We ran GGA-PBE on Ge$_{C}$ in CrHfCN (Cm) (1 in 8) and found that its lattice constant a is 5.524 Å, its lattice constant b is 3.188 Å, its lattice constant c is 5.358 Å, its mean distance from the doped site to its 6 nearest neighbours is 2.492 Å and its change in volume per atom is 3.368 %. When In$_{Cd}$ in AuCdSn$_2$ (P$\bar{3}$m1) (1 in 9) is calculated with GGA-PBEsol, the lattice constant a is 4.484 Å, the lattice constant c is 5.648 Å, the mean distance from the doped site to its 8 nearest neighbours is 3.037 Å and the change in volume per atom is 0.615 %. When chalcopyrite silver aluminum selenide (I$\bar{4}$2d) is calculated with GGA-PBEsol, the lattice constant a is 5.908 Å and the lattice constant c is 11.04 Å. Experiment gives it a = 5.968 Å. We ran r²SCAN on Mn$_{W}$ in C40 tungsten disilicide (1 in 9) and found that its lattice constant a is 4.570 Å, its lattice constant c is 6.568 Å, its mean distance from the doped site to its 10 nearest neighbours is 2.570 Å and its change in volume per atom is -0.899 %. When LaPd$_2$Ge$_2$ (I4/mmm) is calculated with r²SCAN, the lattice constant a is 4.385 Å and the lattice constant c is 10.12 Å. As measured, it has a = 4.338, c = 10.063 Å (CeAl2Ga2 type). We ran r²SCAN on O substituting for N (site 2 of 3) in Sc4AlN5 (Immm) (10% O) and found that its lattice constant a is 3.108 Å, its lattice constant b is 4.443 Å, its lattice constant c is 15.60 Å, its mean distance from the doped site to its 6 nearest neighbours is 2.259 Å and its change in volume per atom is -0.343 %. We ran PBE+D3(BJ) on ordered In$_{0.25}$Ga$_{0.75}$Te$_{0.5}$S$_{0.5}$ (P3m1) and found that its lattice constant a is 3.927 Å and its lattice constant c is 16.24 Å. We ran r²SCAN on MoO8TiW2 (Cm) and found that its lattice constant a is 9.652 Å, its lattice constant b is 3.948 Å, its lattice constant c is 7.808 Å and its β of the conventional cell is 116.9 °.